Task: estimate the r²SCAN result for ScNi6Ge4 in R-3m, #166 (remark: the magnetic order is undecided).
Answer: magnetic moment per atom 0.11 Bohr magnetons per atom

Q: What does r²SCAN give for SrLaN2 in C2/m?
A: The magnetic moment per atom is 0.00 Bohr magnetons per atom.

Task: estimate the r²SCAN result for Ca2IrSn2 in C2/m, #12.
Answer: magnetic moment per atom 0.00 Bohr magnetons per atom

Task: estimate the r2SCAN+rVV10 result for Pb15OsTe24 in P1, #1.
Answer: magnetic moment per atom 0.05 Bohr magnetons per atom

Task: estimate the r²SCAN result for BaCa6O(PO4)4 in R-3m, #166.
Answer: magnetic moment per atom 0.00 Bohr magnetons per atom

Task: estimate the HSEsol result for Be15GaSn16P32 in P-4, #81.
Answer: magnetic moment per atom 0.00 Bohr magnetons per atom

Q: What does r²SCAN give for Pd2ZrGa in Fm-3m, #225?
A: The magnetic moment per atom is 0.00 Bohr magnetons per atom.

Q: What does r²SCAN give for Mg5SeS4 in R-3m?
A: The magnetic moment per atom is 0.00 Bohr magnetons per atom.

Q: What does r²SCAN give for Sc16RuMo7O48 in Fmmm, #69 (remark: the magnetic order is undecided)?
A: The magnetic moment per atom is 0.03 Bohr magnetons per atom.

Q: What does optB86b-vdW give for Ga2Se5 in C2/m, #12?
A: The magnetic moment per atom is 0.00 Bohr magnetons per atom.

Q: What does r²SCAN give for SrBiO3 in R3, #146?
A: The magnetic moment per atom is 0.00 Bohr magnetons per atom.

Task: estimate the r2SCAN+rVV10 result for K3TaTe4 in Pnma.
Answer: magnetic moment per atom 0.00 Bohr magnetons per atom

Q: What does r²SCAN give for ScZr in P-6m2, #187?
A: The magnetic moment per atom is 0.14 Bohr magnetons per atom.

Task: estimate the r2SCAN+rVV10 result for Ba3GeO5 in I4/mcm, #140.
Answer: magnetic moment per atom 0.00 Bohr magnetons per atom

Task: estimate the r²SCAN result for Bi3GaO6 in Cmc2_1, #36.
Answer: magnetic moment per atom 0.00 Bohr magnetons per atom

Task: estimate the r2SCAN+rVV10 result for RbMo3Te3 in P6_3/m, #176.
Answer: magnetic moment per atom 0.00 Bohr magnetons per atom

In the lab, Mn0.8Fe0.2Ge0.6 (alloy, P63/mcm) shows a saturation moment per atom of 1.469 μB (saturation moment per metal atom).
Task: estimate the r²SCAN result for Mn4FeGe3 in P6322.
Answer: magnetic moment per atom 1.88 Bohr magnetons per atom

Q: What does r2SCAN+rVV10 give for Fe3Pd8 in C2/m, #12?
A: The magnetic moment per atom is 1.11 Bohr magnetons per atom.

Task: estimate the r²SCAN result for Ba3Ru2O7 in I4/mmm (remark: the magnetic order is undecided).
Answer: magnetic moment per atom 0.34 Bohr magnetons per atom

Q: What does r²SCAN give for Cr2Rh3 in I4/mmm, #139?
A: The magnetic moment per atom is 0.00 Bohr magnetons per atom.

Q: What does r²SCAN give for Nb3Mo in Pm-3n?
A: The magnetic moment per atom is 0.00 Bohr magnetons per atom.

Task: estimate the r2SCAN+rVV10 result for AuBiSb in C2, #5.
Answer: magnetic moment per atom 0.00 Bohr magnetons per atom

Task: estimate the HSE result for Na2BaSnS4 in I-42m, #121.
Answer: magnetic moment per atom 0.00 Bohr magnetons per atom

Q: What does HSE give for Ba8La15WO32 in R-3m, #166 (remark: the magnetic order is undecided)?
A: The magnetic moment per atom is 0.05 Bohr magnetons per atom.

Q: What does r²SCAN give for sellaite (magnesium fluoride)?
A: The magnetic moment per atom is 0.00 Bohr magnetons per atom.

Task: estimate the r2SCAN+rVV10 result for FeIn8Ga7Sb16 in I-42m, #121.
Answer: magnetic moment per atom 0.00 Bohr magnetons per atom

Task: estimate the HSEsol result for Bi2(TeO3)3 in P2_1/c, #14.
Answer: magnetic moment per atom 0.00 Bohr magnetons per atom

Q: What does r²SCAN give for Y3As2S in Immm, #71?
A: The magnetic moment per atom is 0.00 Bohr magnetons per atom.

Q: What does r²SCAN give for Ta6Mo5Fe in Immm, #71 (remark: the magnetic order is undecided)?
A: The magnetic moment per atom is 0.00 Bohr magnetons per atom.

Task: estimate the r2SCAN+rVV10 result for chalcopyrite BeGeP2.
Answer: magnetic moment per atom 0.00 Bohr magnetons per atom

Task: estimate the r²SCAN result for Co5Ni7 in Cmmm.
Answer: magnetic moment per atom 1.19 Bohr magnetons per atom

Q: What does r²SCAN give for PtAl16Ti7O40 in Fmm2, #42?
A: The magnetic moment per atom is 0.00 Bohr magnetons per atom.